Computed values

SCAN+rVV10 predicts that W3MoSe2Te6 (No. 156) has a formation energy from the elements of -0.18 eV atom⁻¹.
DFT (PBEsol) predicts that Mg4TaPN6 (No. 8) has a formation energy from the elements of -1.05 eV atom⁻¹.
r2SCAN meta-GGA gives Cd4SeO3 (No. 215) a formation energy from the elements of -0.99 eV atom⁻¹.
DFT (PBEsol) gives K2CaGeO4 (No. 82) a formation energy from the elements of -2.10 eV atom⁻¹.
DFT-LDA predicts that B2 RhGa has a formation energy from the elements of -0.71 eV atom⁻¹. Measurements on it find a formation enthalpy of -146 kJ/mol, or -0.759 eV per atom (give or take 0.024, by direct synthesis calorimetry).
DFT (PBEsol) predicts that Sr4Au4BiSb3 (No. 215) has a formation energy from the elements of -0.76 eV atom⁻¹.
optB88-vdW predicts that TiNb2Sn (No. 131) (remark: doubtful: it includes the strain energy of another functional's geometry) has a formation energy from the elements of -0.17 eV atom⁻¹.
HSE06 hybrid DFT gives K2Li2HfSe4 (No. 12) a formation energy from the elements of -1.47 eV atom⁻¹.
rVV10 predicts that LaSiAl (No. 194) has a formation energy from the elements of -0.61 eV atom⁻¹.
SevenNet-l3i5 (machine-learned potential) gives Rb5AgSOTe (No. 99) a formation energy from the elements of -0.91 eV atom⁻¹.
HSE06+D3(BJ) gives TaNb2S6H3 (No. 8) a formation energy from the elements of -1.08 eV atom⁻¹.
r2SCAN meta-GGA gives GaAl2N2Sb (No. 119) a formation energy from the elements of -0.37 eV atom⁻¹.
SevenNet-0 (machine-learned potential) predicts that Pd4Cu3 (No. 146) has a formation energy from the elements of -0.07 eV atom⁻¹.
r2SCAN meta-GGA predicts that Sr3CaCl4Br4 (No. 8) has a formation energy from the elements of -2.66 eV atom⁻¹.
r2SCAN+D3(BJ)-ATM gives CaSnWO6 (P312) a formation energy from the elements of -2.43 eV atom⁻¹.
PET-OMAD-S (machine-learned potential) gives L12 ZrAl3 (Pm-3m) a formation energy from the elements of -0.47 eV atom⁻¹. Experiment gives ZrAl3 (D023 tetragonal (tI16), I4/mmm) a formation enthalpy of -206.4 kJ/mol, or -0.5348 eV/atom (298 K, solution calorimetry in liquid Al).
MACE-MPA-0 (machine-learned potential) gives MgZnCd2Te4 (Cm) a formation energy from the elements of -0.59 eV atom⁻¹.
PBEsol+D3 gives magnesium silicide (Mg2Si) (No. 189) (remark: doubtful: it includes the strain energy of another functional's geometry) a formation energy from the elements of -0.16 eV atom⁻¹. Experimentally, Mg2Si (Fm-3m) has a formation enthalpy of -67 kJ/mol.
DFT (PBEsol) gives Ta6Zn2GaAl3 (C2) a formation energy from the elements of -0.16 eV atom⁻¹.
r2SCAN meta-GGA predicts that ordered Y2Se2.5S0.5 (No. 2) has a formation energy from the elements of -2.22 eV atom⁻¹.
r2SCAN meta-GGA gives K2TiRuO6 (No. 38) a formation energy from the elements of -1.96 eV atom⁻¹.
HSE06 hybrid DFT predicts that In5NAs4 (No. 160) has a formation energy from the elements of -0.11 eV atom⁻¹.
DFT (PBEsol) gives BaHfV2O8 (No. 164) a formation energy from the elements of -2.96 eV atom⁻¹.
RPA@r2SCAN predicts that TiWV2Ge2 (No. 99) has a formation energy from the elements of -0.32 eV atom⁻¹.